Computed values

When P at the As position (P_{As}) in AsOF [Cc] (1 out of 12) is calculated with HSEsol, the calculated largest spacing between adjacent energy levels near the Fermi level is 5.128 eV and the calculated energy gap between occupied and unoccupied states is 5.128 eV. When I at the Se position (I_{Se}) (site 1 of 3) in ordered Cd0.25Hg0.75Se [Pmn21] (1 out of 16) is calculated with HSE06, the calculated largest spacing between adjacent energy levels near the Fermi level is 0.263 eV and the calculated energy gap between occupied and unoccupied states is 0.000 eV. We ran GW (G0W0 from r²SCAN) on Sn substituting for Al in Sr4Al6O12S [I-43m] (1 in 12) and found that its calculated largest spacing between adjacent energy levels near the Fermi level is 3.073 eV and its calculated energy gap between occupied and unoccupied states is 1.731 eV. When Mg5Zn3O8 [P2/m] is calculated with vdW-DF2, the calculated largest spacing between adjacent energy levels near the Fermi level is 3.259 eV and the calculated energy gap between occupied and unoccupied states is 3.259 eV. In the lab, undoped SrHfO3 (cubic perovskite, Pm-3m) shows a band gap of 6.1 eV. When a neutral O vacancy in SrHfO3 [R-3c] (30-atom cell) is calculated with r²SCANh, the calculated largest spacing between adjacent energy levels near the Fermi level is 2.946 eV and the calculated energy gap between occupied and unoccupied states is 1.810 eV. We ran r²SCAN+D3(BJ)-ATM on Ge substituting for N in La4N2Se3 [C2/c] (12.5% Ge) and found that its calculated largest spacing between adjacent energy levels near the Fermi level is 0.695 eV and its calculated energy gap between occupied and unoccupied states is 0.617 eV. When a neutral Sb vacancy (V_{Sb}) in a sheet of SbAsO3 (cell size N_atoms = 30) is calculated with HISS, the calculated largest spacing between adjacent energy levels near the Fermi level is 2.920 eV, the calculated energy gap between occupied and unoccupied states is 2.417 eV, the net spin magnetisation per cell is 1 Bohr magnetons and the largest local spin magnetic moment μ_spin is 0.232 Bohr magnetons. When Ge at the Al position (Ge_{Al}) (site 4 of 6) in Al6P3AsSb2 [P3m1] (1 out of 18) is calculated with PBE0, the calculated largest spacing between adjacent energy levels near the Fermi level is 0.492 eV and the largest local spin magnetic moment μ_spin is 0.092 Bohr magnetons. When Cl at the O position (Cl_{O}) in K2RuO2F4 [C2/m] (1 out of 8) is calculated with HSE12, the calculated largest spacing between adjacent energy levels near the Fermi level is 3.250 eV, the calculated energy gap between occupied and unoccupied states is 3.250 eV, the net spin magnetisation per cell is 3 Bohr magnetons and the largest local spin magnetic moment μ_spin is 1.907 Bohr magnetons. We ran HSE06 on KScIn2Br6 [R3] and found that its calculated largest spacing between adjacent energy levels near the Fermi level is 3.288 eV and its calculated energy gap between occupied and unoccupied states is 3.288 eV. When LiMnO4 [Cmcm] is calculated with HSE06, the calculated largest spacing between adjacent energy levels near the Fermi level is 2.840 eV and the calculated energy gap between occupied and unoccupied states is 2.840 eV. When AgAlGeS4 [I-4] is calculated with PBEsol, the calculated largest spacing between adjacent energy levels near the Fermi level is 2.019 eV and the calculated energy gap between occupied and unoccupied states is 2.019 eV. When Mg2V2O7 (magnesium pyrovanadate) [C2/c] is calculated with r²SCAN+D3(BJ), the calculated largest spacing between adjacent energy levels near the Fermi level is 3.510 eV and the calculated energy gap between occupied and unoccupied states is 3.510 eV. We ran HSE12s on Pb at the Tl position (Pb_{Tl}) in Tl2PdHgCl6 [C2/m] (1 out of 6) and found that its calculated largest spacing between adjacent energy levels near the Fermi level is 1.772 eV, its calculated energy gap between occupied and unoccupied states is 0.204 eV, its net spin magnetisation per cell is 1 Bohr magnetons and its largest local spin magnetic moment μ_spin is 0.406 Bohr magnetons. In experiments on undoped Zn0.5Mg0.5Ga2O4 (alloy, spinel, Fd-3m), the optical gap is 4.75 eV (single crystal, optical absorption). We ran HSE06 on a neutral O interstitial (O_{i}) in MgZnGa4O8 [R3m] (cell size N_atoms = 28) and found that its calculated largest spacing between adjacent energy levels near the Fermi level is 3.805 eV and its calculated energy gap between occupied and unoccupied states is 3.805 eV. We ran HSE06 on Sn substituting for Si (site 2 of 2) in MgBeSi2P4 [I-4] (1 in 10) and found that its calculated largest spacing between adjacent energy levels near the Fermi level is 1.961 eV and its calculated energy gap between occupied and unoccupied states is 1.961 eV. We ran r2SCAN on Mn at the Si position (Mn_{Si}) in Si2CN4 [Aea2] (12.5% Mn-doped) (remark: doubtful: the cell isn't fully relaxed) and found that its calculated largest spacing between adjacent energy levels near the Fermi level is 1.595 eV and its calculated energy gap between occupied and unoccupied states is 0.838 eV. When a neutral C vacancy (V_{C}) in MgMnC2O6 [R-3] (cell size N_atoms = 40) is calculated with HSE06, the calculated largest spacing between adjacent energy levels near the Fermi level is 2.088 eV, the calculated energy gap between occupied and unoccupied states is 0.518 eV, the net spin magnetisation per cell is 16 Bohr magnetons and the largest local spin magnetic moment μ_spin is 4.608 Bohr magnetons. We ran M06-SX on CdGa2Se2Te2 [C2] and found that its calculated largest spacing between adjacent energy levels near the Fermi level is 2.147 eV and its calculated energy gap between occupied and unoccupied states is 2.147 eV. We ran DD-r²SCANH+SOC on BaSn2O3 [C2] and found that its calculated largest spacing between adjacent energy levels near the Fermi level is 3.001 eV and its calculated energy gap between occupied and unoccupied states is 3.001 eV. When In2Ga3Al3P8 [Pm] is calculated with HSE06, the calculated largest spacing between adjacent energy levels near the Fermi level is 2.151 eV and the calculated energy gap between occupied and unoccupied states is 2.151 eV. When a neutral Te interstitial in MgCd3Se2Te2 [P3m1] (48-atom cell) is calculated with r2SCAN, the calculated largest spacing between adjacent energy levels near the Fermi level is 0.885 eV and the calculated energy gap between occupied and unoccupied states is 0.885 eV. We ran PBEsol+SOC on a neutral B vacancy (V_{B}) in AlBN2 [P-4m2] (cell size N_atoms = 32) (remark: doubtful: the cell, or its vacuum, may be too small for this result) and found that its calculated largest spacing between adjacent energy levels near the Fermi level is 1.147 eV and its calculated energy gap between occupied and unoccupied states is 0.000 eV. When RbLiMoO4 (rubidium lithium molybdate) [Cc] is calculated with vdW-DF3-opt2, the calculated largest spacing between adjacent energy levels near the Fermi level is 4.701 eV and the calculated energy gap between occupied and unoccupied states is 4.701 eV. We ran HSE12s on Pb at the vanadium position (Pb_{V}) in K2H2VOF5 [C2/c] (1 out of 4) (remark: doubtful) and found that its calculated largest spacing between adjacent energy levels near the Fermi level is 2.591 eV. When Na at the Mg position (Na_{Mg}) in Mg2CdZn2Te5 [I-4m2] (1 out of 6) is calculated with HSE06, the calculated largest spacing between adjacent energy levels near the Fermi level is 2.123 eV and the calculated energy gap between occupied and unoccupied states is 0.000 eV. In the lab, YVO3 (Pnma) shows an optical gap of 1.6 eV (at a low temperature, by spectroscopic ellipsometry, on a single crystal). When Br at the O position (Br_{O}) (4-fold site) in YVO3 [Pnma] (1 out of 24) is calculated with r²SCANh (remark: doubtful), the calculated largest spacing between adjacent energy levels near the Fermi level is 0.621 eV. We ran HSE06 on Sn at the Ga position (Sn_{Ga}) in GaGeO3 [P-31m] (25% Sn-doped) and found that its calculated largest spacing between adjacent energy levels near the Fermi level is 2.587 eV and its calculated energy gap between occupied and unoccupied states is 0.000 eV. Experimentally, undoped Cu2O (cuprite, Pn-3m) has a band gap of 2.1 eV. We ran LDA+U on Bi at the Cu position (Bi_{Cu}) in cuprite cuprous oxide (1 out of 16) (remark: doubtful: the moment doesn't fit the electron count, so bands are partly filled on this k-mesh) and found that its calculated largest spacing between adjacent energy levels near the Fermi level is 0.391 eV and its calculated energy gap between occupied and unoccupied states is 0.000 eV. When RbBiF6 (rubidium hexafluorobismuthate) [R-3] is calculated with r²SCAN0, the calculated largest spacing between adjacent energy levels near the Fermi level is 6.780 eV and the calculated energy gap between occupied and unoccupied states is 6.780 eV. Experiment gives undoped Bi4Si3O12 (I-43d) an optical gap of 4.35 eV (single crystal, transmission cut-off wavelength). We ran revM11 on Rh at the Si position (Rh_{Si}) in eulytine (bismuth orthosilicate) (1 out of 6) (remark: doubtful) and found that its calculated largest spacing between adjacent energy levels near the Fermi level is 7.959 eV. We ran HSE06 on Cu substituting for Mg (next to 1 S and 3 Se) in Mg2Cd3S2Se3 [Cm] (1 in 6) and found that its calculated largest spacing between adjacent energy levels near the Fermi level is 1.160 eV, its calculated energy gap between occupied and unoccupied states is 0.755 eV, its net spin magnetisation per cell is 1 Bohr magnetons and its largest local spin magnetic moment μ_spin is 0.485 Bohr magnetons.